DFT results

| Crystal | Symmetry | System | Theory | Remark | Result | experimental value |
|---|---|---|---|---|---|---|
| O8SiSn3 | R-3 | substitutional N impurity at the O site (next to 3 Sn), 1/16 substitution | HSE06@PBE | - | theoretical max. energy gap near E_F 2.525 eV; theoretical energy of the lowest unoccupied state relative to the highest occupied state 2.525 eV; total magnetization of the cell 1 μ_B; maximum local spin moment 0.286 μ_B | - |
| demicheleite-(Cl) (BiSCl) | Pnma | Sb substituting for S, 1 in 8 | HSE06@PBE | - | theoretical max. energy gap near E_F 1.054 eV; theoretical energy of the lowest unoccupied state relative to the highest occupied state 0.491 eV; total magnetization of the cell 0.999 μ_B; maximum local spin moment 0.152 μ_B | undoped BiSCl (Pnma): band gap = 1.89 eV (experimental value quoted from Springer Materials) |
| Hf3ZrO8 | Pmm2 | In substituting for Hf (site 2 of 2), 1 in 6 | HSE06 | - | theoretical max. energy gap near E_F 5.139 eV; theoretical energy of the lowest unoccupied state relative to the highest occupied state 0.000 eV | - |
| AlInO6Zn3 | R3m | - | PBEsol0 | - | theoretical max. energy gap near E_F 3.737 eV; theoretical energy of the lowest unoccupied state relative to the highest occupied state 3.737 eV | - |
| Pb2TeS | R-3m | C substituting for S, under -1.5% of biaxial strain in the (0001) plane ({111} on the underlying cubic axes), 1 in 7 | HSE06 | - | theoretical max. energy gap near E_F 0.661 eV; theoretical energy of the lowest unoccupied state relative to the highest occupied state 0.205 eV; total magnetization of the cell 0.000 μ_B; maximum local spin moment 0.000 μ_B | - |
| In3Ga4P7 | P1 | Al substituting for In (site 2 of 3), 1 in 6 | HSE06@PBE | - | theoretical max. energy gap near E_F 2.144 eV; theoretical energy of the lowest unoccupied state relative to the highest occupied state 2.144 eV | - |
| willemite-II N4Si3 | I-43d | substitutional C impurity at the N site, 12.5% C substitution | HSE06 | doubtful: the cells may be in different spin or electronic states, so their differences needn't come from the stated change | theoretical max. energy gap near E_F 2.742 eV; total magnetization of the cell 0.333 μ_B; maximum local spin moment 0.137 μ_B | undoped N4Si3 (amorphous): band gap = 5.0 eV (stoichiometric) |
| BGa2P3 | Cc | - | PBE+D3(BJ) | - | theoretical max. energy gap near E_F 1.087 eV; theoretical energy of the lowest unoccupied state relative to the highest occupied state 1.087 eV | - |
| SSeW | - | substitutional Cl impurity at the S site in a sheet, 1/12 substitution | PBEsol | - | theoretical max. energy gap near E_F 1.550 eV; theoretical energy of the lowest unoccupied state relative to the highest occupied state 0.000 eV | - |
| Cd5MgS2Se4 | P3m1 | - | PBEsol+D3(BJ) | - | theoretical max. energy gap near E_F 0.754 eV; theoretical energy of the lowest unoccupied state relative to the highest occupied state 0.754 eV | - |
| TiSn3Se8 | P-3m1 | - | r2SCAN0 | - | theoretical max. energy gap near E_F 1.366 eV; theoretical energy of the lowest unoccupied state relative to the highest occupied state 1.366 eV | - |
| ScNbO4 | P21 | - | PBE | - | theoretical max. energy gap near E_F 2.948 eV; theoretical energy of the lowest unoccupied state relative to the highest occupied state 2.948 eV | ScNbO4 (monoclinic wolframite-type, P2/c): band gap = 4.8 eV (powder, UV-vis diffuse reflectance) |